Computed values

Ba2LaTaO6 (space group R-3), ε_biax = +1.2% in the (10-10) plane; DFT-HSE06; computed smallest direct gap: 5.217 eV; energy relative to the unstrained cell: 1.386 meV/atom; mean in-plane stress, positive in tension: 1.881 GPa
Ba2ZrPbO6 (space group Fm-3m); DFT-HSE06; computed smallest direct gap: 3.894 eV
CsAgCdO2 (space group C2/m); WC; computed smallest direct gap: 0.974 eV
BeCd2ZnTe4 (space group I-4); DFT-HSE06; computed smallest direct gap: 2.241 eV
InGa2AlSb4 (space group I-4); evGW@r2SCAN; computed smallest direct gap: 1.217 eV
CsMgBr3 (space group P63/mmc), keeping the CsMgCl3 lattice; MN12-L; computed smallest direct gap: 5.319 eV
Li2YAlO4 (space group I-42m), on the lattice of Li2LaAlO4; GW (G0W0 from PBEsol); computed smallest direct gap: 6.484 eV
TiS2 (space group P63mc), +2.4% biaxial strain in the (0001) plane; rev-vdW-DF2; computed smallest direct gap: 0.398 eV
Ba2AgP (space group R-3m); DFT-PBEsol; computed smallest direct gap: 0.719 eV
wurtzite GaN (space group P63mc), +1% biaxial strain in the (10-10) plane; DFT-PBEsol; computed smallest direct gap: 1.707 eV; vs experimental value: unstrained GaN (wurtzite, P63mc): band gap = 3.39 eV (298 K)
CsIrSe2 (space group P-3m1); DFT-HSE06; computed smallest direct gap: 2.247 eV; hole mass (harmonic mean over directions): 0.865 m_e; shear modulus (Hill average): 36.38 GPa; Young's modulus (Hill average): 91.61 GPa; elastic constant C11: 134.2 GPa; elastic constant C12: 41.53 GPa
rock-salt BaTe, (001) biaxial strain, ε∥ = +1.5%, ε⊥ = 0; DFT-HSE06; computed smallest direct gap: 2.800 eV
Mg2PbSiP4 (space group I-4); DFT-HSE06; computed smallest direct gap: 2.041 eV; hole mass (harmonic mean over directions): 0.346 m_e
MgPb2SSe2 (space group P-3m1); HSE12s; computed smallest direct gap: 1.107 eV
Na2ThP2 (space group P-3m1); LDA+SOC; computed smallest direct gap: 1.472 eV
K2Ca2PAs (space group P4mm); DFT-HSE06; computed smallest direct gap: 2.493 eV
Zn3SSe2 (space group P3m1); DFT-HSE06; computed smallest direct gap: 2.557 eV
CaHN (space group Pnma); GW (G0W0 from PBE); computed smallest direct gap: 3.713 eV
B2NP (space group P3m1); DFT-PBEsol (remark: doubtful: the gap is so narrow that the bands may be crossed or inverted); computed smallest direct gap: 0.884 eV
rock-salt MgSe (space group Fm-3m), -1.5% uniaxial strain along [111]; PBE0-1/3; computed smallest direct gap: 4.741 eV; vs experimental value: unstrained MgSe (zinc blende, F-43m): band gap = 4.05 eV (300 K)
Sr2Ga2Al2TeS7 (space group Cm), ε_[100] = +2.4%, uniaxial; GLLB-SC; computed smallest direct gap: 4.600 eV
Pb3CdS2Se2 (space group R3m), ε_[11-20] = -1.5%, uniaxial; r2SCANh+SOC; computed smallest direct gap: 0.780 eV; energy relative to the unstrained cell: 2.490 meV/atom; uniaxial stress, positive in tension: -0.947 GPa
CsSrH2F (space group P4/mmm); r2SCAN+D3(BJ); computed smallest direct gap: 3.151 eV
zircon-type LuPO4; PBEsol+D3(BJ); computed smallest direct gap: 6.051 eV; vs experimental value: band gap = 8.27 eV (approximate value)
BiScSb2S6 (space group R3m); optB88-vdW; computed smallest direct gap: 0.864 eV
Rb2Cu2SSe (space group Amm2); r2SCAN+D3(BJ); computed smallest direct gap: 1.784 eV
CH4 (space group I-43m); DD-r2SCANH; computed smallest direct gap: 12.80 eV
In2GaAlSb4 (space group Pmm2); r2SCAN+D3(BJ); computed smallest direct gap: 0.412 eV
SrCuInS3 (space group Cmcm); M05-2X; computed smallest direct gap: 4.332 eV
Ga2BiSbO8 (space group Cmmm); DFT-HSE06; computed smallest direct gap: 1.844 eV
Ba2BiTaO6 (space group R-3); HSEsol+SOC; computed smallest direct gap: 2.954 eV; vs experimental value: Ba2BiTaO6 (R-3): band gap = 3.2 eV (film, 40 nm, optical absorption)
ScInS3 (space group R3c); BLYP; computed smallest direct gap: 1.426 eV